Ag3Pt4Zn in I4/mmm was studied in PET-OMAD-S (machine-learned potential), where its volume equals 15.3 Å³/atom.
Within DFT (r2SCAN), CrRh3 in Pm-3m is found to have a volume of 13.6 Å³/atom.
ScZrMo₄ in No. 216 was studied in PET-MAD-S 1.6 (machine-learned potential), where its volume equals 18.3 Å³/atom.
Within DFT (PBEsol), ordered Mg₀.₅Zn₀.₅O in No. 187 (uniaxially strained by +2.4% along [11̄00]) is found to have a volume of 11.2 Å³/atom.
Y3LuAl4 in Im-3m was studied in hybrid DFT (HSE06), where its volume equals 22.9 Å³/atom.
Al₃Sc₂Au₂Zn in No. 115 was studied in hybrid DFT (HSE06), where its volume equals 17.4 Å³/atom.
Ru₃WO₈ in No. 71 was studied in DFT (r2SCAN), where its volume equals 10.7 Å³/atom.
Cs₂HgPo₂ in No. 12 (uniaxially strained by +1.5% along [001]) was studied in PET-MAD-S 1.6 (machine-learned potential), where its volume equals 52.4 Å³/atom.
SrCu₄P₂ in No. 166 was studied in r²SCAN+SOC, where its volume equals 15.6 Å³/atom.
Within DFT (r2SCAN), TiNiAg in No. 107 is found to have a volume of 14.5 Å³/atom.
Within DFT (PBEsol), Ca2ZnPAs in Cmc21 is found to have a volume of 22.2 Å³/atom.
Within HSE06+D3(BJ), lanthanum(II) bromide in No. 160 (+2.4% isotropic strain within the (0001) plane) is found to have a volume of 32.7 Å³/atom. As measured, unstrained LaBr2 (P63/mmc) has a volume of 33.71 Å³/atom (diffraction).
ordered LiGe₀.₅Si₀.₅S₂ in No. 42 was studied in DFT (r2SCAN), where its volume equals 20.2 Å³/atom.
Within SCAN, 3C-aluminium nitride (+2% isotropic strain within the (001) plane) is found to have a volume of 10.6 Å³/atom. Experimentally, unstrained AlN (P63mc) has a volume of 10.43 Å³/atom (diffraction).
In₃SbSe₂ in No. 139 (uniaxially strained by +2.4% along [110]) was studied in DFT (r2SCAN), where its volume equals 26.5 Å³/atom.
Within DFT (LDA), calcium iron arsenide in No. 164 (remark: not the ground state; doubtful) is found to have a volume of 17.4 Å³/atom.
Ag₂HgGeSSe₃ in No. 8 was studied in hybrid DFT (HSE06), where its volume equals 25.9 Å³/atom.
rocksalt indium monophosphide in No. 225 was studied in DFT (LDA), where its volume equals 19.8 Å³/atom. In experiments on InP (F-43m), the volume is 25.41 Å³/atom (diffraction).
stannite Cu₂CoGeSe₄ was studied in DFT (PBEsol), where its volume equals 20.5 Å³/atom.
Within DFT (PBEsol), Li4TeS3 in P1 is found to have a volume of 19.5 Å³/atom.
In₄NSbPAs in No. 8 (uniaxially strained by -0.75% along [010]) was studied in optB88-vdW, where its volume equals 26.5 Å³/atom.
Within DFT (LDA), Ca₂IrH₅ in No. 107 is found to have a volume of 11.1 Å³/atom.
Ba2CaAl in P4mm was studied in PBEsol+D3(BJ), where its volume equals 37.5 Å³/atom.
Within GFN1-xTB (tight binding), AlB₃N₃P in No. 8 is found to have a volume of 10.3 Å³/atom.
lanthanum sesquioxide in No. 167 was studied in DFT (r2SCAN), where its volume equals 17.6 Å³/atom. Experimentally, La2O3 (Ia-3) has a volume of 18.62 Å³/atom (diffraction).
Within DFT (PBEsol), Sc₆P₃TeSe₂ in No. 12 is found to have a volume of 19.7 Å³/atom.
Within mBEEF, barium metaniobate in No. 12 is found to have a volume of 15.8 Å³/atom. As measured, BaNb2O6 (P21/c) has a volume of 13.86 Å³/atom (diffraction).
open-framework elemental silicon (Si24) was studied in DFT (PBEsol), where its volume equals 21.6 Å³/atom. Experiment gives Si (Fd-3m) a volume of 20.02 Å³/atom (298 K, diffraction).
Within hybrid DFT (HSE06), Zr2Ir3In2 in R-3m is found to have a volume of 18.9 Å³/atom.
Within HISS, AlGaCO in No. 25 is found to have a volume of 11.4 Å³/atom.
Within DFT (PBEsol), Ba₂CN₂BrI in No. 8 (pressure: 1.5 GPa) is found to have a volume of 26.2 Å³/atom.
Ga₄NPAs₂ in No. 111 was studied in DFT (LDA), where its volume equals 18.4 Å³/atom.